First-principles data

| Formula | Symmetry | System | Method | Remark | Result | expt. |
|---|---|---|---|---|---|---|
| orthorhombic Hf₈Au₂SiGeC₄ | Imm2 | - | GGA-PBEsol | - | density of states within about 0.4 eV of the Fermi level 0.443 states/eV per atom; energy of mixing from Hf4AuGeC2 and Hf4AuSiC2 in the P-6m2 structure 0.627 meV/atom | - |
| Ca3Mg4 | P63/m | - | PET-OMat-S (machine-learned potential) | - | bulk modulus 24 GPa | - |
| trigonal Ba₃Se₂Po(101̄0) surface | P3̄m1 | 16.4 Å thick film | HISS+SOC | - | computed smallest direct gap 1.804 eV | - |
| MgCdZn2Se4 | Pmm2 | - | HSE06 | - | computed widest gap near the Fermi level 2.258 eV; computed gap between filled and empty levels 2.258 eV | - |
| Hf₃TiS₃Se₅ | - | two-dimensional (2D) nanosheet | GGA-PBEsol | - | electron affinity 5.38 eV | - |
| antiperovskite Sr₃SnO | Pm3̄m | - | r²SCAN | - | bulk modulus 49 GPa | - |
| tetragonal Pt₂CuAl | P4/mmm | Mn(Al) defect, substituted fraction x = 1/8 | GGA-PBEsol | - | density of states within about 0.4 eV of the Fermi level 0.243 states/eV per atom; spin polarisation near the Fermi level 8.77 %; net spin moment of the cell 4.447 μB; largest spin moment on one atom 3.815 μB | - |
| monoclinic dibarium titanate (Ba₂TiO₄) | P2₁/c | Bi(Ba) defect (8-fold site), substituted fraction x = 1/8 | optB88-vdW | - | computed widest gap near the Fermi level 2.017 eV; computed gap between filled and empty levels 0.636 eV | - |
| monoclinic SnSe₅ | C2/m | Pb(Sn) defect, substituted fraction x = 1/6 | HSE06+D3(BJ) | - | computed widest gap near the Fermi level 0.481 eV; computed gap between filled and empty levels 0.481 eV | - |
| tetragonal MoRu₂Al(110) surface | P4/mmm | 4.2 Å thick film | GGA-PBEsol | - | density of states within about 0.2 eV of the Fermi level 0.740 states/eV per atom | - |
| orthorhombic NiCu₂Ru₆ | Immm | - | r²SCAN | - | volume 12.9 Å³/atom | - |
| Na4Cd4AsP3 | P-43m | - | HSE06 | - | computed band gap 0.68 eV | - |
| cubic YAgPd₆O₈ | Pm3̄ | F(O) defect, substituted fraction x = 1/16 | LDA | doubtful: it includes the strain energy of another functional's geometry | substitution energy 0.42 eV | - |
| monoclinic RuAsSe(001) surface | P2₁/c | 8.5 Å thick film | HSE06 | - | computed band gap 0.00 eV | - |
| cubic RhPtSi | F4̄3m | Al(Pt) defect, substituted fraction x = 1/8 | GGA-PBEsol | - | substitution energy 0.58 eV | - |
| beta-NaFeO2-type magnesium silicon nitride | - | Rh(Mg) defect, substituted fraction x = 1/8 | HSE06 | - | computed widest gap near the Fermi level 2.391 eV; computed gap between filled and empty levels 2.391 eV; net spin moment of the cell 1 μB; largest spin moment on one atom 0.628 μB | undoped MgSiN2 (wurtzite-type superstructure, orthorhombic, Pna21): band gap = 5.6 eV (powder, X-ray absorption and emission spectroscopy) |